Computed values

PET-OMAD-S (machine-learned potential) run on ZnIr2Zr in Fm-3m (remark: without LO-TO splitting) finished: ω_max(Γ) = 216 cm⁻¹
PBEsol run on B2 YMg (remark: without LO-TO splitting) finished: ω_max(Γ) = 229 cm⁻¹
PBEsol run on fluorite-type CoSi2, +1% uniaxial strain along [110] (remark: without LO-TO splitting) finished: ω_max(Γ) = 345 cm⁻¹
PBEsol run on gray tin (Sn), -0.5% biaxial strain in the (001) plane (remark: without LO-TO splitting) finished: ω_max(Γ) = 185 cm⁻¹ [expt.: Sn (alpha (diamond cubic), Fd-3m): highest zone-centre phonon 196.7 cm⁻¹ (film, 300 K, Raman mapping)]
PET-OMAD-S (machine-learned potential) run on LiPd2Hf in Fm-3m (remark: without LO-TO splitting) finished: ω_max(Γ) = 377 cm⁻¹
PBEsol run on Ru3TaNb2 in P4/mmm (remark: without LO-TO splitting) finished: ω_max(Γ) = 213 cm⁻¹
r2SCAN run on L12 In3Y (remark: without LO-TO splitting) finished: ω_max(Γ) = 164 cm⁻¹
r2SCAN run on NbCo2Al in P4/mmm (remark: without LO-TO splitting) finished: ω_max(Γ) = 359 cm⁻¹
LDA run on fluorite-type LaH2 in Fm-3m, +3% biaxial strain in the (001) plane, other dimensions held (remark: without LO-TO splitting) finished: ω_max(Γ) = 921 cm⁻¹
PBEsol run on gamma-MoC, at 10 GPa (remark: without LO-TO splitting) finished: ω_max(Γ) = 633 cm⁻¹
GFN1-xTB (tight binding) run on Ti in P6/mmm (remark: without LO-TO splitting) finished: ω_max(Γ) = 279 cm⁻¹
PBEsol run on NaSbF6 in Fm-3m, at 5 GPa (remark: without LO-TO splitting) finished: ω_max(Γ) = 707 cm⁻¹
PBEsol run on B2PSb in P-4m2, at 6 GPa (remark: without LO-TO splitting) finished: ω_max(Γ) = 733 cm⁻¹
r2SCAN run on ordered Hf0.75Zr0.25N in P-6m2 (remark: without LO-TO splitting) finished: ω_max(Γ) = 645 cm⁻¹
r2SCAN run on Li2NaP in Fm-3m (remark: without LO-TO splitting) finished: ω_max(Γ) = 350 cm⁻¹
PET-OMat-S (machine-learned potential) run on AlWTiC in P63mc (remark: without LO-TO splitting) finished: ω_max(Γ) = 670 cm⁻¹
PET-OMAD-S (machine-learned potential) run on rock-salt PbSe in Fm-3m (remark: without LO-TO splitting) finished: ω_max(Γ) = 50 cm⁻¹ [expt.: zone-centre TO phonon 44 cm⁻¹ (300 K)]
PBEsol run on Pd2ZrSi2 in I4/mmm (remark: without LO-TO splitting) finished: ω_max(Γ) = 532 cm⁻¹
PBEsol run on HfZr2C3 in I4/mmm (remark: without LO-TO splitting) finished: ω_max(Γ) = 604 cm⁻¹
PBEsol run on B3 BeSe, at 4 GPa (remark: without LO-TO splitting) finished: ω_max(Γ) = 544 cm⁻¹ [expt.: BeSe (F-43m): highest zone-centre phonon 501 cm⁻¹ (film, Raman scattering)]
PET-OMAD-S (machine-learned potential) run on sphalerite (ZnS), at 10 GPa (remark: without LO-TO splitting) finished: ω_max(Γ) = 334 cm⁻¹ [expt.: ZnS (F-43m) at ambient pressure: highest zone-centre phonon 276.9 cm⁻¹ (inelastic neutron scattering at room temperature)]
PBEsol run on GaBAsSb in R3m (remark: without LO-TO splitting) finished: ω_max(Γ) = 608 cm⁻¹
PBEsol run on CuPt-ordered InP0.5As0.5 in R3m (remark: without LO-TO splitting) finished: ω_max(Γ) = 301 cm⁻¹
MEAM (force field) run on cubic TiC, +1.12% shear strain between [110] and [001] (remark: without LO-TO splitting) finished: ω_max(Γ) = 696 cm⁻¹